Computed values

We ran PET-OMAD-S+D3(BJ) (machine-learned potential) on AlB5P6 (space group P-6m2) and found that its Hill-averaged shear modulus G_H is 40.81 GPa, its Young's modulus (Voigt–Reuss–Hill average) is 102.4 GPa, its second-order elastic constant C11 is 327.8 GPa, its second-order elastic constant C12 is 145.6 GPa, its second-order elastic constant C13 is -2.71 GPa and its second-order elastic constant C33 is 36.66 GPa.
We ran PBEsol on Ge3Hf3N8 (space group R-3m) and found that its Hill-averaged shear modulus G_H is 117.5 GPa, its Young's modulus (Voigt–Reuss–Hill average) is 298.5 GPa, its second-order elastic constant C11 is 388.9 GPa, its second-order elastic constant C12 is 127.0 GPa, its second-order elastic constant C13 is 125.2 GPa and its second-order elastic constant C33 is 417.8 GPa.
When Cd2CaN2 (space group No. 139) is calculated with MACE-MPA-0 (machine-learned potential), the Hill-averaged shear modulus G_H is 10.45 GPa, the Young's modulus (Voigt–Reuss–Hill average) is 29.75 GPa, the second-order elastic constant C11 is 126.9 GPa, the second-order elastic constant C12 is 44.75 GPa, the second-order elastic constant C13 is 34.70 GPa and the second-order elastic constant C33 is 105.9 GPa.
When Ca3Sr (space group No. 221) is calculated with MACE-MPA-0 (machine-learned potential), the Hill-averaged shear modulus G_H is 6.75 GPa, the Young's modulus (Voigt–Reuss–Hill average) is 17.73 GPa, the second-order elastic constant C11 is 18.32 GPa, the second-order elastic constant C12 is 14.48 GPa, the second-order elastic constant C44 is 14.55 GPa and the ν_VRH is 0.313.
When Ge2Si4C (space group No. 8) is calculated with PET-OMAD-S (machine-learned potential), the Hill-averaged shear modulus G_H is 60.20 GPa and the Young's modulus (Voigt–Reuss–Hill average) is 149.9 GPa.
When WRu2Co (space group No. 123) is calculated with MACE-MPA-0 (machine-learned potential), the Hill-averaged shear modulus G_H is 153.2 GPa, the Young's modulus (Voigt–Reuss–Hill average) is 394.9 GPa, the second-order elastic constant C11 is 496.3 GPa, the second-order elastic constant C12 is 211.0 GPa, the second-order elastic constant C13 is 250.3 GPa and the second-order elastic constant C33 is 399.1 GPa.
We ran PET-OMat-S (machine-learned potential) on MnCoNi6 (space group P4/mmm) and found that its Hill-averaged shear modulus G_H is 90.98 GPa, its Young's modulus (Voigt–Reuss–Hill average) is 233.8 GPa, its second-order elastic constant C11 is 253.1 GPa, its second-order elastic constant C12 is 144.5 GPa, its second-order elastic constant C13 is 145.3 GPa and its second-order elastic constant C33 is 251.8 GPa.
When W2GeSiO8 (space group Pmmm) is calculated with PET-OMAD-S (machine-learned potential), the Hill-averaged shear modulus G_H is 131.8 GPa, the Young's modulus (Voigt–Reuss–Hill average) is 334.5 GPa, the ν_VRH is 0.269, the longitudinal wave velocity of the polycrystalline aggregate is 7.137 km s⁻¹, the polycrystalline transverse sound velocity is 4.012 km s⁻¹ and the Θ_D (elastic) is 615.3 K.
We ran EAM (force field) on CoTiAl2 (space group R3m) (remark: doubtful: it relaxed to a cell whose proportions differ from the given one's by over 8%) and found that its Hill-averaged shear modulus G_H is 38.14 GPa, its Young's modulus (Voigt–Reuss–Hill average) is 100.4 GPa, its second-order elastic constant C11 is 159.9 GPa, its second-order elastic constant C12 is 73.03 GPa, its second-order elastic constant C13 is 52.99 GPa and its second-order elastic constant C33 is 144.1 GPa.
We ran SevenNet-l3i5 (machine-learned potential) on HfRuSi2 (space group Pmma) and found that its Hill-averaged shear modulus G_H is 56.08 GPa, its Young's modulus (Voigt–Reuss–Hill average) is 149.3 GPa, its ν_VRH is 0.331, its longitudinal wave velocity of the polycrystalline aggregate is 5.023 km s⁻¹, its polycrystalline transverse sound velocity is 2.524 km s⁻¹ and its Θ_D (elastic) is 335.6 K.
Experimentally, ZnSe (F-43m) has a shear modulus of 29.1 GPa and a Young's modulus of 70.3 GPa. When wurtzite ZnSe (space group P63mc) is calculated with SevenNet-0 (machine-learned potential), the Hill-averaged shear modulus G_H is 22.65 GPa, the Young's modulus (Voigt–Reuss–Hill average) is 60.08 GPa, the second-order elastic constant C11 is 88.97 GPa, the second-order elastic constant C12 is 46.46 GPa, the second-order elastic constant C13 is 35.77 GPa and the second-order elastic constant C33 is 104.2 GPa.
When PbB2SnO6 (space group No. 148) is calculated with MACE-MPA-0 (machine-learned potential), the Hill-averaged shear modulus G_H is 46.43 GPa, the Young's modulus (Voigt–Reuss–Hill average) is 122.0 GPa, the second-order elastic constant C11 is 222.0 GPa, the second-order elastic constant C12 is 79.25 GPa, the second-order elastic constant C13 is 79.79 GPa and the second-order elastic constant C33 is 115.6 GPa.
When Fe3Sb (space group No. 221) is calculated with SevenNet-l3i5 (machine-learned potential), the Hill-averaged shear modulus G_H is 37.21 GPa, the Young's modulus (Voigt–Reuss–Hill average) is 102.1 GPa, the second-order elastic constant C11 is 186.8 GPa, the second-order elastic constant C12 is 106.7 GPa, the second-order elastic constant C44 is 35.42 GPa and the ν_VRH is 0.372.
When La4FeCo3Si4 (space group No. 121) is calculated with SevenNet-l3i5 (machine-learned potential), the Hill-averaged shear modulus G_H is 25.26 GPa, the Young's modulus (Voigt–Reuss–Hill average) is 63.65 GPa, the second-order elastic constant C11 is 133.8 GPa, the second-order elastic constant C12 is 28.79 GPa, the second-order elastic constant C13 is 34.98 GPa and the second-order elastic constant C33 is 33.03 GPa.
We ran LDA on rock-salt InN (space group Fm-3m) and found that its Hill-averaged shear modulus G_H is 111.0 GPa, its Young's modulus (Voigt–Reuss–Hill average) is 279.8 GPa, its second-order elastic constant C11 is 310.2 GPa, its second-order elastic constant C12 is 136.2 GPa and its second-order elastic constant C44 is 130.7 GPa.
Experiment gives ScAlO3 (perovskite, Pnma) a shear modulus of 140 GPa (isotropic aggregate value) and a longitudinal speed of sound of 10.08 km/s (isotropic aggregate value). When ScAlO3 (space group No. 146) (ordering with R3 symmetry, 50% of pairs unlike) is calculated with SevenNet-0 (machine-learned potential), the Hill-averaged shear modulus G_H is 89.95 GPa, the Young's modulus (Voigt–Reuss–Hill average) is 234.0 GPa, the maximum phonon frequency at Γ (simulation cell) is 732.4 cm-1, the total energy with respect to the R3c-ordered phase is 28.01 meV per atom, the ν_VRH is 0.300 and the longitudinal wave velocity of the polycrystalline aggregate is 9.031 km s⁻¹.
We ran CHGNet 0.3.0 (machine-learned potential) on Ag2TiMoO6 (space group No. 123) and found that its Hill-averaged shear modulus G_H is 61.83 GPa, its Young's modulus (Voigt–Reuss–Hill average) is 164.9 GPa, its second-order elastic constant C11 is 299.2 GPa, its second-order elastic constant C12 is 101.6 GPa, its second-order elastic constant C13 is 98.75 GPa and its second-order elastic constant C33 is 289.7 GPa.
When Cu2ScAlO4 (space group No. 164) is calculated with PBE, the Hill-averaged shear modulus G_H is 54.48 GPa, the Young's modulus (Voigt–Reuss–Hill average) is 145.4 GPa, the second-order elastic constant C11 is 214.5 GPa, the second-order elastic constant C12 is 74.91 GPa and the second-order elastic constant C13 is 94.66 GPa.
We ran PET-OMat-S (machine-learned potential) on AgTaNbMo3 (space group No. 35) and found that its Hill-averaged shear modulus G_H is 36.83 GPa, its Young's modulus (Voigt–Reuss–Hill average) is 103.7 GPa, its ν_VRH is 0.408, its longitudinal wave velocity of the polycrystalline aggregate is 4.646 km s⁻¹, its polycrystalline transverse sound velocity is 1.830 km s⁻¹ and its Θ_D (elastic) is 240.8 K.
When V3AgZn8 (space group No. 123) is calculated with MACE-MPA-0 (machine-learned potential), the Hill-averaged shear modulus G_H is 55.23 GPa, the Young's modulus (Voigt–Reuss–Hill average) is 142.8 GPa, the second-order elastic constant C11 is 157.3 GPa, the second-order elastic constant C12 is 92.43 GPa, the second-order elastic constant C13 is 95.47 GPa and the second-order elastic constant C33 is 149.9 GPa.
When Al2Mo (space group P-3m1) is calculated with PET-OMAD-S (machine-learned potential), the Hill-averaged shear modulus G_H is 78.01 GPa, the Young's modulus (Voigt–Reuss–Hill average) is 200.5 GPa, the second-order elastic constant C11 is 262.6 GPa, the second-order elastic constant C12 is 119.3 GPa, the second-order elastic constant C13 is 62.91 GPa and the second-order elastic constant C33 is 388.5 GPa.
We ran EAM (force field) on Ti4MoAl3 (space group No. 8) (remark: doubtful) and found that its Hill-averaged shear modulus G_H is 25.84 GPa, its Young's modulus (Voigt–Reuss–Hill average) is 70.37 GPa, its ν_VRH is 0.362, its longitudinal wave velocity of the polycrystalline aggregate is 5.234 km s⁻¹, its polycrystalline transverse sound velocity is 2.435 km s⁻¹ and its Θ_D (elastic) is 314.1 K.
We ran PET-OMat-S (machine-learned potential) on Al8C3Ge3 (space group No. 12) and found that its Hill-averaged shear modulus G_H is 31.27 GPa, its Young's modulus (Voigt–Reuss–Hill average) is 83.78 GPa, its ν_VRH is 0.340, its longitudinal wave velocity of the polycrystalline aggregate is 6.130 km s⁻¹, its polycrystalline transverse sound velocity is 3.022 km s⁻¹ and its Θ_D (elastic) is 398.6 K.
We ran PET-OMat-S (machine-learned potential) on AlTa5C6 (space group No. 164) and found that its Hill-averaged shear modulus G_H is 165.2 GPa, its Young's modulus (Voigt–Reuss–Hill average) is 416.4 GPa, its second-order elastic constant C11 is 517.7 GPa, its second-order elastic constant C12 is 175.3 GPa, its second-order elastic constant C13 is 180.7 GPa and its second-order elastic constant C33 is 501.2 GPa.